When cubic K$_{2}$NbO$_{6}$Ta (Fm$\bar{3}$m) is calculated with GW (G0W0@PBEsol), the computed direct gap E$_{g}$,dir is 2.849 eV.
We ran rev-vdW-DF2 on hexagonal BiBrGa$_{2}$ (P$\bar{6}$m2) (on the lattice of Ga2BiI) and found that its D(E) averaged from about 0.2 eV below to about 0.2 eV above E$_{F}$ is 0.246 states/eV per atom.
We ran DFT-PBEsol on hexagonal C$_{3}$Mo$_{2}$W (P$\bar{6}$m2) (at 9 GPa) and found that its volume per atom is 10.0 Å³ per atom.
When trigonal AlGa$_{5}$N$_{6}$ (P31m) (+0.75% biaxial strain in the (0001) plane) is calculated with DFT-PBE, the a is 5.588 Å, the cell parameter along the c axis is 5.193 Å, the crystallographic density D$_{x}$ is 5.435 g/cm^3, the mean nearest-neighbour distance is 1.947 Å, the shortest bond length from N to its first coordination sphere is 1.911 Å and the d$_{max}$ from N to its first coordination shell is 1.985 Å.
We ran r²SCAN+D3(BJ)-ATM on monoclinic Hf$_{3}$S$_{5}$Se$_{3}$Zr (Cm) (+1% biaxial strain in the (100) plane) and found that its CBM effective mass is 0.63 m_e.
We ran SevenNet-l3i5 (machine-learned potential) on tetragonal AlAs$_{2}$Ga$_{3}$Sb$_{2}$ (P$\bar{4}$m2) and found that its ΔH$_{f}$ is -0.23 eV/atom.
When trigonal Cd$_{4}$Hg$_{2}$STe$_{5}$ (P3m1) (-1% uniaxial strain along [0001]) is calculated with MACE-MPA-0 (machine-learned potential), the volume per atom is 35.1 Å³ per atom.
When monoclinic ordered Hf$_{0.4}$Ti$_{0.6}$N (C2/m) (+2% biaxial strain in the (001) plane) is calculated with DFT-r2SCAN, the volume per atom is 10.7 Å³ per atom.
We ran DFT-PBE on tetragonal La$_{2}$MgNi$_{2}$ (P4/mbm) and found that its maximum local spin moment is 0.000 μ_B.
We ran rev-vdW-DF2 on monoclinic BiGe$_{2}$Sb$_{3}$Te$_{8}$ (Pm) and found that its computed direct gap E$_{g}$,dir is 0.306 eV.
We ran CHGNet 0.3.0 (machine-learned potential) on cubic PtSiTi (F$\bar{4}$3m) and found that its volume per atom is 17.0 Å³ per atom.
When C40 molybdenum disilicide (+2% biaxial strain in the (0001) plane) is calculated with DFT-PBE (remark: without LO-TO splitting), the highest-frequency Γ mode without LO–TO splitting is 406 cm-1. In the lab, unstrained MoSi2 (I4/mmm) shows a highest zone-centre phonon of 440 cm⁻¹ (Raman scattering).